Simulation summary

a Pourbaix diagram (r2SCAN, with tabulated energies of ions and oxides) run on Zn2SiO4 (I-42d), pH: 7 finished: aqueous decomposition free energy ΔG_pbx at 1.23 V and pH 7 = 0.05 eV per atom, proportion of atoms other than O and H forming aqueous or gaseous species at 1.23 V and pH 7 = 100 %, Pilling–Bedworth ratio for the O-containing solids formed at pH 7 and 1.23 V = 0.0
r²SCAN run on Fe₁₁Os₅ (No. 123), (112) face finished: surface formation energy = 3.01 J/m2
r²SCAN run on Al₂S₃ (No. 9) finished: enthalpy of formation = -1.25 eV per atom [expt.: Al2S3 (P61): formation enthalpy = -724 kJ/mol (single crystal, 298 K)]
RPBE run on Mo₄Si₃V (No. 140), (110) face (remark: on (110), nearest to Mo and Si) finished: RPBE energy of H₂ fragments coadsorbed on neighboring sites = -0.65 eV
r2SCAN+U run on MgNi₂₄O₇₂Sr₂₃ (No. 1), without spin polarization finished: D_calc = 5.30 g/cm³
r²SCAN run on Se₄Ti₃ (No. 176), (213̄0) face finished: electron work function = 4.74 eV
r2SCAN, against HSE06's band edges run on Al₂O₄Sn (No. 40), Cᵢ center finished: donor depth below Ec = 2.81 eV, acceptor transition level relative to the valence band maximum = 2.59 eV, deepest defect level measured from the nearest band edge = 2.09 eV
r²SCAN run on CeRhRu (No. 74) finished: volume = 17.8 Å³ per atom
r²SCAN run on AcCu₃ (No. 194), (303̄1) face finished: electron work function = 3.11 eV
an optimally tuned hybrid with spin-orbit coupling run on HfO2 (Pca21) finished: calculated bandgap = 6.68 eV [expt.: HfO2 (phase not stated): band gap = 5.6 eV (approximate, gate dielectric)]
TASK run on α-NaO₃V finished: calculated difference between the minimum direct gap and the fundamental gap with the TASK functional = 0.02 eV
r²SCAN run on L12 Mn3Ge (Pm-3m), (100) surface finished: surface formation energy = 1.53 J/m2
r2SCAN+rVV10 run on BaLi₂Mg₂Si₂ (No. 166), (0001) face finished: electron work function = 1.62 eV
RPBE run on YPd2Cu2Ag (Imm2), (101) surface finished: RPBE adsorption energy of CO = -0.85 eV
r²SCAN run on LaGa2Al2 (I4/mmm), (116) surface finished: surface formation energy = 0.91 J/m2
r2SCAN+rVV10 run on LiSn₃ (No. 221) finished: enthalpy of formation = -0.09 eV per atom
RPBE run on CoNiPt₂ (No. 123), (102) face finished: RPBE-calculated carbon adsorption energy ΔE_C* = 2.332 eV, RPBE adsorption energy of CH₃ = 0.77 eV, C adsorption energy minus CH₃ adsorption energy (RPBE) = 1.56 eV
r²SCAN run on Lu₂O₅Zr (No. 2) finished: weighted surface energy γ̄ (Wulff shape) = 1.188 J/m2, fraction of the Wulff shape covered by the predominant {hkl} family = 33 %, equilibrium crystal shape (ECS) flatness = 1.23, degree of elongation of the equilibrium particle shape = 1.03, sphericity of the Wulff shape = 0.87, energy of formation for a particle 5 nanometres in size = -3.683 eV per atom
r²SCAN run on Au₂Nb (No. 191), (101̄0) face finished: surface formation energy = 1.82 J/m2
r²SCAN run on Pt₄Si₄Tb₃ (No. 71), neutral V_{Tb} center, Tb-rich limit finished: energy of formation = 4.38 eV
r2SCAN+rVV10 run on TlSc3N2 (P63/mmc) finished: magnetic moment per atom = 0.00 μB per atom
GGA-PBEsol run on NbTaW (No. 42), (001) face finished: surface formation energy = 2.58 J/m2
r2SCANh run on MgN₅Ti₄ (No. 87), elements: metals finished: minimum anti-site pair energy = 0.10 eV
r2SCAN, against HSE06's band edges run on monoclinic O₂Zr (No. 14), W_{Zr} center finished: donor depth below Ec = 1.74 eV, acceptor transition level relative to the valence band maximum = 4.91 eV, deepest defect level measured from the nearest band edge = 2.26 eV
r²SCAN run on Ba₄Pd₃ (No. 220), (211) face finished: r²SCAN ΔE_ads(H) = -0.485 eV, DFT-r2SCAN CO adsorption energy = -1.48 eV, r²SCAN adsorption energy difference ΔE_H − ΔE_CO = 1.00 eV
r²SCAN run on MoO₆Sr₂Zn (No. 14) finished: calculated bandgap = 2.53 eV [expt.: MoO6Sr2Zn (I4/m): band gap = 2.7 eV (powder, diffuse reflectance)]
r²SCAN run on Zr5Si3N (P63/mcm) finished: shear modulus G = 109 GPa, elastic modulus (E) = 265 GPa
HSE run on SrCaSn (Pnma) finished: calculated bandgap = 0.68 eV
r²SCAN run on BaGe₃Pd (No. 107) finished: magnetic moment per atom = 0.00 μB per atom
r²SCAN run on HfN₅Ti₄ (No. 87) finished: D_calc = 7.33 g/cm³, crystal binding energy relative to isolated atoms = 6.82 eV per atom, total density of states (TDOS) at EF = 0.429 per eV per atom
RPBE against the same mixture relaxed again run on Zr3V3C (Fd-3m), compare: mixture finished: RPBE reaction energy for formation from the competing phases = 72 meV atom⁻¹
r²SCAN run on Y8As3S4 (C2/m), neutral S vacancy, S-rich finished: energy of formation = 4.88 eV